monoclinic lithium metatitanate | r2SCAN+U | calculated energy gap 3.70 eV
CuAl$_{2}$Ge$_{2}$As$_{5}$ [Imm2] | r2SCAN meta-GGA | atomic volume 22.4 Å3/atom
TlCaCl3 [Pnma] | r2SCAN meta-GGA | density ρ 3.99 g/cm³ | energy above the convex hull of competing phases -11 meV/atom | cohesive energy 3.75 eV/atom; vs experiment: TlCaCl3 (phase not stated): density 3.77 g/cm³
YCo$_{3}$B$_{2}$ [P6/mmm] | r2SCAN meta-GGA | maximum on-site magnetic moment 0.62 μB | net magnetization 0.00 T | magnitude of the spin polarization at the Fermi level 0.0 % | energy gain of the FM state over the most stable alternative spin configuration -16 meV per magnetic atom
SrVO$_{3}$F [Pnma] | HSE06 hybrid DFT | calculated energy gap 4.52 eV
TaPdAu [Pnma] | a learned potential, quasi-harmonic to first order, on a structure that the potential relaxed and DFT didn't | MLIP-predicted c-axis CTE at 300 K 7.7 10⁻⁶/K
CaCdZnP2 [P21/m] | G0W0@r2SCAN (with r2SCAN's spin-orbit coupling added) | calculated minimum direct band gap (G0W0+SOC) 1.59 eV | calculated E$_{g}$,dir − E$_{g}$ (G0W0+SOC) 0.00 eV
Cs2PdSn6 [P-62m] | DFT-LDA | atomic volume 34.0 Å3/atom
CsCuMgS$_{2}$ [I$\bar{4}$m2] | r2SCAN meta-GGA | net magnetic moment μ 0.00 μB per atom
Sr6N3Br2F [P-3m1] | r2SCAN meta-GGA | formation enthalpy -1.70 eV/atom
palladium monotelluride [R$\bar{3}$m] | r2SCAN+rVV10 | calculated energy gap 0.00 eV; vs experiment: PdTe (P63/mmc): band gap 0 eV (a metal, no gap)
LaPtP [P6$_{3}$/mmc] | r2SCAN meta-GGA | phonon-limited electrical resistivity at 300 K in the lowest-resistivity direction 32.71 μΩ·cm | resistivity anisotropy ρ$_{max}$/ρ$_{min}$ 2.84 | electrical resistivity due to phonon scattering at 77 K, calculated with Ziman's formula and the r2SCAN functional 7.03 μΩ·cm | phonon-limited temperature coefficient of resistivity α (r2SCAN, 300 K) 0.36 % per K | Drude relaxation time at 300 K (r2SCAN) 15.9 fs | r2SCAN plasma frequency 2.71 eV
ZrSeS [P$\bar{3}$m1] | r2SCAN+rVV10 | density ρ 4.62 g/cm³ | energy above the convex hull of competing phases 0 meV/atom | cohesive energy 5.60 eV/atom
MoTe$_{4}$I [P$\bar{1}$] | rev-vdW-DF2 | atomic volume 32.3 Å3/atom
Zr2SnN [P63/mmc] | r2SCAN+rVV10, from the Fermi surface | average Drude plasma frequency 5.34 eV
MoGeSi [Cmcm] | r2SCAN meta-GGA | formation enthalpy -0.25 eV/atom
Sc2Ge2O7 [Fd-3m] | r2SCAN meta-GGA | atomic volume 10.1 Å3/atom
PuCr$_{2}$B$_{6}$ [Immm] | r2SCAN meta-GGA | atomic volume 9.1 Å3/atom
Y$_{2}$PdSi$_{3}$ [P6/mmm] | r2SCAN meta-GGA | highest zone-centre vibrational wavenumber excluding the longitudinal-optical (LO) shift 475 cm-1 | minimum optical vibrational frequency 97 cm-1 | root-mean-square vibrational frequency 247 cm-1
BaAg2CuTe3 [Pm] | r2SCAN meta-GGA | formation enthalpy -0.56 eV/atom
Cs2NiAs2 [Cmcm] | r2SCAN+rVV10 with independent particles and HSE06's gap | IPA optical dielectric constant 7.09 | variation of the optical absorption onset with polarisation 0.30 eV | theoretical maximum solar cell efficiency for a film 500 nm thick 22.7 % | absorption coefficient at 589 nm 5.57 per μm
K2Sn2O3 [R32] | r2SCAN meta-GGA | formation enthalpy -1.58 eV/atom
Sr2GaSn [Amm2] | r2SCAN+rVV10 | signed spin polarisation of the current (majority +, minority −) 0.0 % | root mean square Fermi velocity 4.29 10⁵ m/s | minimum plasma energy ħω_p over all directions 0.95 eV | ρλ 45.7 10⁻¹⁶ Ω m² | minimum ρλ over the transport axes 19.7 10⁻¹⁶ Ω m² | resistivity scaling figure of merit ρ$_{0}$ × λ (worst axis) 215.7 10⁻¹⁶ Ω m²
copper zinc germanium sulfide [Pc] | r2SCAN+rVV10 | min ω$_{opt}$(Γ) 66 cm-1 | frequency of the highest optical mode at the Γ point (LO–TO splitting included) 399 cm-1
TaCoGe [Pnma] | r2SCAN meta-GGA | net magnetic moment μ 0.00 μB per atom
lead metastannate [R3c] | r2SCAN meta-GGA | calculated energy gap 2.10 eV; vs experiment: PbSnO3 (Fd-3m): band gap 2.8 eV (powder, UV-vis diffuse reflectance)
NiSi$_{4}$P$_{3}$ [Pmm2] | r2SCAN meta-GGA | atomic volume 17.9 Å3/atom
Ti$_{2}$Ag$_{2}$Al [I4/mmm] | DFT (PBEsol) | atomic volume 16.1 Å3/atom
KNa$_{4}$Cl$_{5}$ [C2/m] | r2SCAN+rVV10 | net magnetic moment μ 0.00 μB per atom
CaPtZn2Ge [I4mm] | r2SCAN meta-GGA | net magnetic moment μ 0.00 μB per atom
Ta7O15 [I-4m2] | r2SCAN+rVV10 | minimum plasma energy over polarizations 0.20 eV | planar-surface α$_{s}$ 50 % | plasmonic quality factor −ε$_{1}$/ε$_{2}$ at 633 nm 0.00 | R at 633 nm 55 % | visible light transmittance of a film 10 nm thick 86 % | reflectance contrast between polarisations at 633 nm 50 points
lithium hydrosulfide [Cc] | GW (G0W0@r2SCAN) | calculated energy gap 6.30 eV